MACE-MPA-0 (machine-learned potential) predicts that Cu2CdSnSTe3 [Cm] (remark: without LO-TO splitting) has a highest phonon wavenumber at q = 0 (without LO–TO splitting) of 265 cm-1.
HSE12+SOC predicts that AlB2-type zirconium diboride ([11-20]–[1-100] shear strain: +6.75%) (remark: without LO-TO splitting) has a highest phonon wavenumber at q = 0 (without LO–TO splitting) of 902 cm-1.
In experiments on unstrained SiO2 (P42/mnm), the highest zone-centre phonon is 966.2 cm⁻¹ (Raman). MACE-MPA-0 (machine-learned potential) predicts that β-cristobalite silica [I-42d] (ε_biax = +1.5% in the (110) plane) (remark: without LO-TO splitting) has a highest phonon wavenumber at q = 0 (without LO–TO splitting) of 1099 cm-1.
PET-MAD-S 1.6 (machine-learned potential) predicts that In2GaAsBi2 [Imm2] (remark: without LO-TO splitting) has a highest phonon wavenumber at q = 0 (without LO–TO splitting) of 212 cm-1.
r2SCAN+D3(BJ)-ATM gives Cd4SnSiO8 [I-4] (lattice fixed to that of Zn4SnSiO8) (remark: without LO-TO splitting) a highest phonon wavenumber at q = 0 (without LO–TO splitting) of 904 cm-1.
PET-OMAD-S (machine-learned potential) gives GaAl5PAs5 [P3m1] (remark: without LO-TO splitting) a highest phonon wavenumber at q = 0 (without LO–TO splitting) of 427 cm-1.
GFN1-xTB (tight binding) predicts that NbWSSe3 [P3m1] (remark: without LO-TO splitting) has a highest phonon wavenumber at q = 0 (without LO–TO splitting) of 402 cm-1.
HISS gives Ca2Pd3Si [R-3m] (remark: without LO-TO splitting) a highest phonon wavenumber at q = 0 (without LO–TO splitting) of 262 cm-1.
r2SCAN gives ordered Ba0.25Ca0.75Ge2 [R32] (under uniaxial strain of -1.5% in the [0001] direction) (remark: without LO-TO splitting) a highest phonon wavenumber at q = 0 (without LO–TO splitting) of 249 cm-1.
HSE06 gives HfTaIn4 [P4/mmm] (ε_biax = +2% in the (001) plane) (remark: without LO-TO splitting) a highest phonon wavenumber at q = 0 (without LO–TO splitting) of 168 cm-1.
HSE06 gives SrCu2SiAs [I4mm] (remark: without LO-TO splitting) a highest phonon wavenumber at q = 0 (without LO–TO splitting) of 334 cm-1.
r2SCAN predicts that InGa3PAs3 [R3m] (uniaxial strain ∥ [1-100]: +3%, transverse dimensions constant) (remark: without LO-TO splitting) has a highest phonon wavenumber at q = 0 (without LO–TO splitting) of 327 cm-1.
In experiments on In2Si2O7 (C2/m), the highest zone-centre phonon is 1175 cm⁻¹ (infrared spectroscopy). PBEsol predicts that indium disilicate [P21/c] (remark: without LO-TO splitting) has a highest phonon wavenumber at q = 0 (without LO–TO splitting) of 1170 cm-1.
PBEsol gives BaFeAsO6 [P312] (lattice fixed to that of BaRuAsO6) (remark: without LO-TO splitting) a highest phonon wavenumber at q = 0 (without LO–TO splitting) of 669 cm-1.
r2SCAN predicts that Cu10CoNi [I4/mmm] (remark: without LO-TO splitting) has a highest phonon wavenumber at q = 0 (without LO–TO splitting) of 262 cm-1.
LDA gives InSnTe [R-3m] (remark: without LO-TO splitting) a highest phonon wavenumber at q = 0 (without LO–TO splitting) of 204 cm-1.
LDA gives Ba2SrNa [Pmmm] (remark: without LO-TO splitting) a highest phonon wavenumber at q = 0 (without LO–TO splitting) of 128 cm-1.
r2SCAN gives Li2SnGeSe3S [Cm] (ε_biax = -0.8% in the (100) plane) (remark: without LO-TO splitting) a highest phonon wavenumber at q = 0 (without LO–TO splitting) of 361 cm-1.
rVV10 predicts that HfZr2S6 [P-31m] (remark: without LO-TO splitting) has a highest phonon wavenumber at q = 0 (without LO–TO splitting) of 315 cm-1.
r2SCAN predicts that Ni2In-type MnCoGe (remark: without LO-TO splitting) has a highest phonon wavenumber at q = 0 (without LO–TO splitting) of 300 cm-1.
r2SCAN gives ordered Al0.25Ga0.75P [P3m1] ([0001]–[1-100] shear strain: +1.8%) (remark: without LO-TO splitting) a highest phonon wavenumber at q = 0 (without LO–TO splitting) of 451 cm-1.
PBEsol gives HfPt2Cu [P4/mmm] (remark: without LO-TO splitting) a highest phonon wavenumber at q = 0 (without LO–TO splitting) of 179 cm-1.
PET-OMAD-S (machine-learned potential) predicts that SrRh2SiAs [I4mm] (remark: without LO-TO splitting) has a highest phonon wavenumber at q = 0 (without LO–TO splitting) of 338 cm-1.
rVV10 gives HfSn4S6Se4 [P3m1] (remark: without LO-TO splitting) a highest phonon wavenumber at q = 0 (without LO–TO splitting) of 321 cm-1.
HSE06 predicts that Zn4SSeTe2 [R3m] (remark: without LO-TO splitting) has a highest phonon wavenumber at q = 0 (without LO–TO splitting) of 305 cm-1.
In the lab, unstrained InVO4 (Cmcm) shows a highest zone-centre phonon of 918 cm⁻¹ (Raman). r2SCAN predicts that wolframite-type indium vanadate [P2/c] (+3% biaxial strain parallel to (001), zero out-of-plane strain) (remark: without LO-TO splitting) has a highest phonon wavenumber at q = 0 (without LO–TO splitting) of 781 cm-1.
PBEsol gives RuIrCu [P4/nmm] (remark: without LO-TO splitting) a highest phonon wavenumber at q = 0 (without LO–TO splitting) of 250 cm-1.
In experiments on CClN (Pmmn) at ambient pressure, the highest zone-centre phonon is 2210 cm⁻¹ (polycrystal, 78 K, Raman). PET-OMAD-S+D3(BJ) (machine-learned potential) predicts that CClN [Pmmn] (external pressure of 1.5 GPa) (remark: without LO-TO splitting) has a highest phonon wavenumber at q = 0 (without LO–TO splitting) of 2226 cm-1.
r2SCAN predicts that TiV2Mo [Fm-3m] (remark: without LO-TO splitting) has a highest phonon wavenumber at q = 0 (without LO–TO splitting) of 260 cm-1.
HSE06 gives Ti3HfCN3 [P4/mmm] (remark: without LO-TO splitting) a highest phonon wavenumber at q = 0 (without LO–TO splitting) of 737 cm-1.
PET-OMAD-S (machine-learned potential) gives MgAuZn2Se4 [I-42m] (ε_biax = -1.2% in the (001) plane) (remark: without LO-TO splitting) a highest phonon wavenumber at q = 0 (without LO–TO splitting) of 292 cm-1.
PBEsol gives ordered Cd0.5Hg0.5Se [P-4m2] (external pressure of 8 GPa) (remark: without LO-TO splitting) a highest phonon wavenumber at q = 0 (without LO–TO splitting) of 227 cm-1.